DFT results

Crystal  Space group  Functional  B0 [GPa]  experimental value
calcite calcium carbonate  #167  r2SCANh  84  bulk modulus = 76.8 GPa (calcite, isotropic polycrystalline average)
tetragonal CsPb2Br5  I4/mcm  LDA, Reuss's bound, as under hydrostatic pressure  19  bulk modulus = 11.5 GPa (tetragonal layered, high-pressure diffraction)
CrAs  Pnma  vdW-DF3-opt2  96  -
rocksalt calcium selenide  -  PBEsol, Reuss's bound at 300 K, on the crystal relaxed again in that  50  bulk modulus = 49 GPa (NaCl type, mean cation polyhedral modulus, equals crystal's by symmetry)
chalcopyrite ZnGeAs2  I-42d  PBE+D3  67  -
TbVO4  I41/amd  r2SCAN0  149  bulk modulus = 122 GPa (zircon, powder, 300 K, high-pressure synchrotron XRD)
perovskite potassium nickel trifluoride  -  vdW-DF-cx  82  bulk modulus = 85.07 GPa (perovskite, 298 K, adiabatic, ultrasonic pulse)
AgAuTe₄  #13  PET-OMAD, Reuss's bound at 300 K, on a structure that the potential relaxed and DFT didn't  32  bulk modulus = 41.1 GPa (low-pressure monoclinic P2/c, single crystal, 300 K, high-pressure XRD)